PbTiO3 in Pm-3m (on the lattice of PbSnO3) was studied in PET-MAD-S 1.6 (machine-learned potential) (remark: without LO-TO splitting), where its highest zone-center phonon frequency equals 407 cm-1. As measured, unstrained PbTiO3 (tetragonal, P4mm) has a highest zone-centre phonon of 794 cm⁻¹ (single crystal, A1(LO3) mode, Raman). the indium aluminum oxide InAlO3 in #155 was studied in r2SCAN meta-GGA (remark: without LO-TO splitting), where its highest zone-center phonon frequency equals 693 cm-1. Within DFT (PBEsol), Na2O in Pn-3m (remark: without LO-TO splitting) is found to have a highest zone-center phonon frequency of 431 cm-1. Within MACE-MPA-0+D3(BJ) (machine-learned potential), cristobalite-like BPO4 (+1.5% isotropic strain within the (001) plane) (remark: without LO-TO splitting) is found to have a highest zone-center phonon frequency of 1086 cm-1. Within r2SCAN meta-GGA, h-MgO in #194 (at p = 16 GPa) (remark: without LO-TO splitting) is found to have a highest zone-center phonon frequency of 626 cm-1. When MgO (rocksalt, Fm-3m) at ambient pressure is measured, the highest zone-centre phonon is 401 cm⁻¹ (powder, IR absorption). Within SevenNet-0 (machine-learned potential), the tantalum tungsten molybdenum phosphide TaWMo2P4 in #8 (remark: without LO-TO splitting) is found to have a highest zone-center phonon frequency of 370 cm-1. Within PET-MAD-S 1.6 (machine-learned potential), Ag2InSn intermetallic in #187 (remark: without LO-TO splitting) is found to have a highest zone-center phonon frequency of 138 cm-1. Within DFT (PBEsol), ordered Zn0.5Cd0.5O in #123 (+2.4% isotropic strain within the (100) plane) (remark: without LO-TO splitting) is found to have a highest zone-center phonon frequency of 422 cm-1.